Simulation summary

[r2SCAN+rVV10] AlBiO6Sr2 (P21/c, No. 14): average volume per atom = 12.4 Å³ per atom
[DFT (PBEsol)] In2K2La5Te6 (P-3m1, No. 164): average volume per atom = 34.4 Å³ per atom
[r2SCAN meta-GGA] Pd5Tl3 (Pmma, No. 51): average volume per atom = 18.5 Å³ per atom
[r2SCAN+rVV10] Bi3Cu9Sn8 (R-3m, No. 166): average volume per atom = 20.1 Å³ per atom
[DFT (PBEsol)] BaMg2N6SrTa2 (Pmmn, No. 59): average volume per atom = 14.3 Å³ per atom
[r2SCAN meta-GGA] LuO4Pu (Fddd, No. 70): average volume per atom = 12.2 Å³ per atom
[r2SCAN+rVV10] mercury selenide (Pmma, No. 51): average volume per atom = 29.6 Å³ per atom; vs measured: HgSe (F-43m): volume = 28.15 Å³/atom (diffraction)
[r2SCAN+rVV10] Pt9Te7 (R3m, No. 160): average volume per atom = 21.4 Å³ per atom
[r2SCAN meta-GGA] B6H4N4Sc9 (P3m1, No. 156): average volume per atom = 10.2 Å³ per atom
[r2SCAN+rVV10] B2CaN2Ni2Sr (P21/m, No. 11): average volume per atom = 12.3 Å³ per atom
[r2SCAN meta-GGA] N2STi3 (P63/mmc, No. 194): average volume per atom = 11.1 Å³ per atom
[r2SCAN+rVV10] PdTa2Te4 (P-3m1, No. 164): average volume per atom = 24.3 Å³ per atom
[r2SCAN+U+rVV10] iron(II) nitrate (C2/c, No. 15): average volume per atom = 11.4 Å³ per atom
[r2SCAN meta-GGA] lutetium(III) telluride (R-3m, No. 166): average volume per atom = 34.2 Å³ per atom
[HSE06 hybrid DFT] Ca3GeO (R-3m, No. 166): average volume per atom = 21.3 Å³ per atom; vs measured: Ca3GeO (Pm-3m): volume = 21.14 Å³/atom (diffraction)
[DFT (PBEsol)] Cs2Ge3Ir2Pt (Cmcm, No. 63): average volume per atom = 25.3 Å³ per atom